Q: What does r2SCAN+rVV10 give for the thallium nickel gallium fluoride TlNiGaF$_{6}$ (space group P312)?
A: The net spin moment is 0.2 μB/atom.

Task: estimate the mBEEF result for Fe8CoRhPt2 (space group C2/m) (remark: doubtful: it includes the strain energy of another functional's geometry).
Answer: formation energy per atom -0.2 eV per atom

Q: What does MS2 give for ordered KI$_{0.75}$Cl$_{0.25}$ (space group Pm$\bar{3}$m)?
A: The calculated band gap E$_{g}$ is 4.9 eV.

Task: estimate the DFT (r2SCAN) result for a Sb-for-S substitution (SbS) in HgIn$_{4}$P$_{4}$S (space group R3m) (1/4 substitution) (remark: doubtful: the moment doesn't fit the electron count, so bands are partly filled on this k-mesh).
Answer: total spin magnetic moment of the cell 0.778 μB and largest local magnetic moment (spin contribution) 0.214 μB

Task: estimate the PET-OMAD-S (machine-learned potential) result for a Hf-for-Zr substitution (HfZr) in ZrTe (zirconium monotelluride) (space group P$\bar{6}$m2) (1/18 substitution).
Answer: ΔE$_{sub}$ 0.5 eV

Q: What does hybrid DFT (HSE06) give for HfO$_{2}$ (hafnium oxide) (space group C2/m)?
A: The mean atomic volume is 14 Å3/atom.
In the lab, HfO2 (P21/c) shows a volume of 11.53 Å³/atom (diffraction).

Task: estimate the hybrid DFT (HSE06) result for an Ag-for-Fe substitution (AgFe) in CsCl-type iron monosilicide (dopant: Ag, 12.5%) (remark: doubtful: the cell isn't fully relaxed).
Answer: DOS within ~0.4 eV of E$_{F}$ 0.358 states/eV per atom, spin polarization ratio near the Fermi energy -8.41 %, total spin magnetic moment of the cell 7.68 μB and largest local magnetic moment (spin contribution) 1.563 μB

Q: What does r2SCAN+rVV10 give for Al substituting for Fe (site 2 of 6) in MnFe9CoPt (space group P4mm) (1 in 18) (remark: doubtful: it includes the strain energy of another functional's geometry)?
A: The ΔE$_{sub}$ is -0.3 eV.

Task: estimate the PET-OMAD-S (machine-learned potential) result for the (100) surface of zirconium tin sulfide ZrSnS$_{4}$ (space group P2$_{1}$) (18.7 Å slab).
Answer: specific surface energy 0.5 J/m²

Q: What does hybrid DFT (HSE06) give for the (110) surface of zinc hafnium nitride ZnHfN$_{2}$ (space group I$\bar{4}$2d) (9.9 Å slab)?
A: The specific surface energy is 1.7 J/m².

Q: What does DFT (r2SCAN) give for the tantalum rhenium silicide TaReSi (space group P31m)?
A: The DOS within ~0.4 eV of E$_{F}$ is 0.527 states/eV per atom.

Task: estimate the DFT (LDA) result for the hafnium selenide Hf$_{2}$Se$_{3}$ (space group R$\bar{3}$).
Answer: DOS within ~0.4 eV of E$_{F}$ 0.439 states/eV per atom

Q: What does r2SCAN-L give for the tantalum molybdenum carbide Ta$_{2}$Mo$_{2}$C$_{3}$ (space group C2/m)?
A: The calculated band gap E$_{g}$ is 0.0 eV.

Task: estimate the N12 result for an Au-for-In substitution (AuIn) in Mg-Zn-In compound Mg$_{5}$Zn$_{2}$In (space group Fmmm) (1/4 substitution).
Answer: DOS within ~0.4 eV of E$_{F}$ 0.359 states/eV per atom

Task: estimate the DFT (r2SCAN) result for Ti substituting for Bi in FeBi2O6 (space group P42/mnm) (1 in 8).
Answer: unit-cell parameter a 4.841 Å, lattice parameter c 9.743 Å, mean dopant-site bond length (CN = 6) 2.010 Å and lattice volume change on a per-atom basis -2.663 %

Task: estimate the rVV10 result for a neutral Zr monovacancy (VZr) (site 2 of 3) in ordered Hf$_{0.25}$Zr$_{0.75}$S$_{0.25}$Te$_{1.75}$ (space group P3m1) (48-atom host supercell, chemical potentials taken from the elemental phases).
Answer: formation energy E$_{f}$ 4.4 eV

Q: What does DFT (r2SCAN) give for a Pb-for-Sc substitution (PbSc) (site 2 of 2) in scandium indium aluminum nitride Sc$_{4}$In$_{2}$AlN$_{7}$ (space group C2/m) (1/8 substitution)?
A: The unit-cell parameter a is 14.02 Å, the b is 3.202 Å, the lattice parameter c is 7.837 Å, the mean dopant-site bond length (CN = 6) is 2.393 Å and the lattice volume change on a per-atom basis is 3.068 %.

Q: What does r2SCAN+SOC give for a neutral W monovacancy (VW) (next to 3 Mo, 4 Ta and 7 W) in Ta-W-Mo compound Ta$_{2}$W$_{4}$Mo (space group R$\bar{3}$m) (28-atom host supercell, chemical potentials taken from the elemental phases) (remark: doubtful: it includes the strain energy of another functional's geometry)?
A: The formation energy E$_{f}$ is 4.0 eV.

Task: estimate the hybrid DFT (HSE06) result for the (100) surface of Nb-Co-In compound Nb$_{2}$Co$_{2}$In (space group P4/mbm) (10.5 Å slab).
Answer: calculated band gap E$_{g}$ 0.0 eV

Q: What does DFT (r2SCAN) give for a two-dimensional (2D) nanosheet of InSbSe$_{3}$ (remark: doubtful)?
A: The ionization potential (IP) is 5.5 eV.

Task: estimate the DFT (r2SCAN) result for the Ti-Sn compound Ti$_{5}$Sn$_{3}$ (space group P6$_{3}$/mcm).
Answer: unit-cell parameter a 8.040 Å and lattice parameter c 5.426 Å
In the lab, it shows a = 8.07, c = 5.46 Å (D8_8).

Q: What does hybrid DFT (HSE06) give for Na substituting for Mg in Mg2RuH4 (space group Cmcm) (1 in 16)?
A: The ΔE$_{sub}$ is 1.8 eV.

Task: estimate the DFT-PBEsol result for the niobium titanium vanadium sulfide Nb$_{2}$TiVS$_{8}$ (space group Cmmm).
Answer: DOS within ~0.4 eV of E$_{F}$ 0.582 states/eV per atom and highest zone-center phonon frequency of the computed cell 424.6 cm^-1

Q: What does hybrid DFT (HSE06) give for a neutral Ni monovacancy (VNi) in rubidium nickel oxide Rb$_{4}$NiO$_{4}$ (space group C2/m) (36-atom host supercell, chemical potentials taken from the elemental phases) (remark: doubtful: it includes the strain energy of another functional's geometry)?
A: The formation energy E$_{f}$ is 6.1 eV.

Task: estimate the DFT (r2SCAN) result for a Ta-for-vanadium substitution ($\mathrm{Ta_{V}}$) (site 2 of 4) in Nb-V-Al compound Nb$_{3}$V$_{8}$Al (space group P3m1) (1/24 substitution).
Answer: DOS within ~0.4 eV of E$_{F}$ 1.073 states/eV per atom

Task: estimate the SOGGA result for the magnesium arsenide MgAs$_{2}$ (space group Cmce) (remark: doubtful: it includes the strain energy of another functional's geometry).
Answer: formation energy per atom -0.2 eV per atom

Task: estimate the hybrid DFT (HSE06) result for the (0001) surface of Pt-Sn compound Pt$_{3}$Sn (space group P6$_{3}$/mmc) (9.2 Å slab).
Answer: WF 5.3 eV

Task: estimate the hybrid DFT (HSE06) result for the calcium magnesium fluoride Ca$_{3}$MgF$_{8}$ (space group Pm$\bar{3}$m).
Answer: electron effective mass 0.58 m₀

Q: What does DFT-PBEsol give for a neutral Ti vacancy (site 5 of 5) in ZrTi7C4 (space group Pm) (36-atom cell, from the pure elements)?
A: The formation energy E$_{f}$ is 4.8 eV.

Q: What does PET-MAD-S 1.6+D3(BJ) (machine-learned potential) give for In$_{2}$Ga$_{4}$SeS$_{5}$ (space group Cm)?
A: The mean atomic volume is 24 Å3/atom.

Task: estimate the r2SCAN+rVV10 result for GaGeSe (space group R$\bar{3}$m).
Answer: electron effective mass 0.10 m₀

Task: estimate the SevenNet-l3i5 (machine-learned potential) result for a Ga-for-As substitution (GaAs) (site 1 of 3) in lanthanum rhodium cobalt arsenide La$_{2}$RhCo$_{3}$As$_{4}$ (space group C222) (1/12 substitution).
Answer: ΔE$_{sub}$ 0.6 eV